First-principles data

fluorite-type SnO2 (Fm-3m, No. 225)
functional: DFT (PBE)
remark: without LO-TO splitting
top zone-centre optical mode: 508 cm-1
experiment: SnO2 (rutile, P42/mnm): highest zone-centre phonon 776 cm⁻¹ (B2g Raman)

tetragonal Fe4CoPd5 (P4/mmm, No. 123)
functional: PET-OMat-S (machine-learned potential)
remark: without LO-TO splitting
top zone-centre optical mode: 236 cm-1

cubic La2FeMnO6 (Fm-3m, No. 225)
functional: PET-OMat-S (machine-learned potential)
remark: without LO-TO splitting
top zone-centre optical mode: 619 cm-1

orthorhombic ordered AlAs0.25Sb0.75 (Amm2, No. 38)
functional: PET-OMAD-S (machine-learned potential)
remark: without LO-TO splitting
top zone-centre optical mode: 349 cm-1

rhombohedral AgFeC2O6 (R-3, No. 148)
functional: DFT (PBE)
remark: not the ground state; without LO-TO splitting
top zone-centre optical mode: 1324 cm-1

tetragonal Na3Cl2Br (I4/mmm, No. 139), (110) in-plane biaxial strain of +1%
functional: PW91
remark: without LO-TO splitting
top zone-centre optical mode: 183 cm-1

monoclinic ordered HgS0.8Se0.2 (Cm, No. 8)
functional: Stillinger-Weber (force field)
remark: without LO-TO splitting
top zone-centre optical mode: 346 cm-1

RuNiAl2 (P4/mmm)
functional: DFT (PBE)
remark: without LO-TO splitting
top zone-centre optical mode: 371 cm-1

rhombohedral ZnInAlO4 (R3m, No. 160)
functional: DFT (PBE)
remark: without LO-TO splitting
top zone-centre optical mode: 654 cm-1

B2 MgAg (Pm-3m, No. 221)
functional: DFT (PBEsol)
remark: without LO-TO splitting
top zone-centre optical mode: 210 cm-1

orthorhombic Ba2SrZr3O9 (Cmmm, No. 65)
functional: MACE-MPA-0 (machine-learned potential)
remark: without LO-TO splitting
top zone-centre optical mode: 763 cm-1

hexagonal In6CS (P-6m2, No. 187)
functional: MACE-MPA-0 (machine-learned potential)
remark: without LO-TO splitting
top zone-centre optical mode: 569 cm-1

cubic La3Sn (Pm-3m, No. 221)
functional: PET-OMAD-S (machine-learned potential)
remark: without LO-TO splitting
top zone-centre optical mode: 108 cm-1

cubic NaO3Br (P2_13, No. 198), keeping the NaO3Cl lattice
functional: DFT (PBEsol)
remark: without LO-TO splitting
top zone-centre optical mode: 806 cm-1

fluorite-type CoSi2
functional: DFT (PBE)
remark: without LO-TO splitting
top zone-centre optical mode: 332 cm-1

SnC7 (P-43m)
functional: DFT-LDA
remark: without LO-TO splitting
top zone-centre optical mode: 1184 cm-1

hexagonal SnMoS4 (P-6m2, No. 187), (0001) in-plane biaxial strain of -1%
functional: PBE+D3(BJ)
remark: without LO-TO splitting
top zone-centre optical mode: 433 cm-1

orthorhombic ordered Zr0.5Ti0.5TaSi2 (Pmm2, No. 25)
functional: MACE-MPA-0 (machine-learned potential)
remark: without LO-TO splitting
top zone-centre optical mode: 378 cm-1

monoclinic GeZrO4 (P2_1/c, No. 14)
functional: MACE-MPA-0 (machine-learned potential)
remark: without LO-TO splitting
top zone-centre optical mode: 733 cm-1
experiment: GeZrO4 (I41/a): highest zone-centre phonon 802 cm⁻¹ (powder, Raman spectroscopy)

rhombohedral FeMn2SnO6 (R3, No. 146)
functional: MACE-MPA-0 (machine-learned potential)
remark: not the ground state; without LO-TO splitting
top zone-centre optical mode: 539 cm-1

InS, two-dimensional (2D) nanosheet, keeping the InSe lattice
functional: PET-OMAD-S+D3(BJ) (machine-learned potential)
remark: without LO-TO splitting
top zone-centre optical mode: 271 cm-1

CsCl-type RuAl, +0.8% [001] uniaxial strain
functional: DFT (PBEsol)
remark: without LO-TO splitting
top zone-centre optical mode: 323 cm-1

monoclinic ordered Ge0.75Si0.25 (C2/m, No. 12), (001) in-plane biaxial strain of -1%
functional: DFT (PBEsol)
remark: without LO-TO splitting
top zone-centre optical mode: 468 cm-1

CoPt (Pm-3m)
functional: SevenNet-l3i5 (machine-learned potential)
remark: without LO-TO splitting
top zone-centre optical mode: 196 cm-1